Computed values

At the DFT-r2SCAN level, orthorhombic Nb3CuAu2Zn6 (Cmmm) (remark: without LO-TO splitting) shows a top optical phonon of 236 cm-1.

At the DFT (LDA) level, InBr (Fm-3m) (remark: without LO-TO splitting) shows a top optical phonon of 66 cm-1.

According to rVV10, monoclinic Ge2TeSe4S2 (C2) (-3% [010] uniaxial strain) (remark: without LO-TO splitting) has a top optical phonon of 293 cm-1.

At the DFT-PBEsol level, cubic dimagnesium silicide (Fm-3m) (-1.5% (110) biaxial strain) (remark: without LO-TO splitting) shows a top optical phonon of 304 cm-1. Experimentally, unstrained Mg2Si (Fm-3m) has a highest zone-centre phonon of 266.9 cm⁻¹ (300 K, infrared-active TO mode).

At the PET-OMat-S (machine-learned potential) level, Co2NiGe3 (C2/m) (remark: without LO-TO splitting) shows a top optical phonon of 270 cm-1.

According to DFT-PBEsol, tetragonal HfZrGe2 (P4/mmm) (remark: without LO-TO splitting) has a top optical phonon of 255 cm-1.

At the DFT-PBEsol level, rhombohedral Al3B2As5 (R3m) (+1.2% (10-10) biaxial strain) (remark: without LO-TO splitting) shows a top optical phonon of 640 cm-1.

At the MACE-MPA-0 (machine-learned potential) level, tetragonal PtPdNi2Si2 (P4mm) (remark: without LO-TO splitting) shows a top optical phonon of 423 cm-1.

According to r2SCAN+D3(BJ), H2SO4 (C2/c) (at 6 GPa) (remark: without LO-TO splitting) has a top optical phonon of 2984 cm-1.

At the vdW-DF3-opt1 level, LiIBr2 (P63/mmc) (remark: without LO-TO splitting) shows a top optical phonon of 265 cm-1.

At the DFT-r2SCAN level, trigonal Sc2HfIr2 (P-3m1) (remark: without LO-TO splitting) shows a top optical phonon of 260 cm-1.

At the DFT-PBEsol level, AuNiSb (F-43m) (remark: without LO-TO splitting) shows a top optical phonon of 212 cm-1.